antimony sulfide iodide in Pnma, #62 by PBE+D3(BJ) -> cell parameter a 8.433 Å, b-axis length 4.057 Å, unit-cell parameter c 10.10 Å, density ρ 5.395 g/cm^3, average distance from each atom to its closest neighbor 2.711 Å, shortest Sb nearest-neighbour distance 2.507 Å; vs observed: a = 8.49, b = 4.16, c = 10.1 Å (diffraction, on the paper's own axes), density = 5.33 g/cm³ (308 K, X-ray)
ordered Mg0.5Zn0.5O in P3m1, #156, (0001)-plane biaxial strain: +1.5% by DFT-PBEsol -> strain along the (0001) plane normal -1.909 %
ZrSn4S10 in P-3m1, +1.6% biaxial strain in the (0001) plane by HSE06@PBE -> theoretical minimum direct energy gap 2.250 eV
B2 CoGa in Pm-3m, #221, -1.6% [111] uniaxial strain by PET-MAD-S 1.6 (machine-learned potential) (remark: without LO-TO splitting) -> top zone-centre optical mode 267 1/cm
Zn3BiPAs2 in P-6m2, #187 by DFT (LDA) -> density of electronic states g(E) within roughly 0.2 eV on either side of the Fermi level 0.156 states/eV per atom
orthorhombic-I ZrO2 in Pbca by DFT (r2SCAN) (remark: doubtful: it includes the strain energy of another functional's geometry) -> formation energy per atom -3.8 eV atom⁻¹; vs observed: ZrO2 (baddeleyite, P21/c): formation enthalpy = -1100.6 kJ/mol, or -3.8022 eV/atom (298 K)
MoReTe4 in P-6m2, #187 by rev-vdW-DF2 -> formation energy per atom 0.0 eV atom⁻¹
CsLuF4 in R-3m, #166 by DFT-PBEsol (remark: doubtful) -> average distance from each atom to its closest neighbor 2.284 Å, cell parameter a 3.920 Å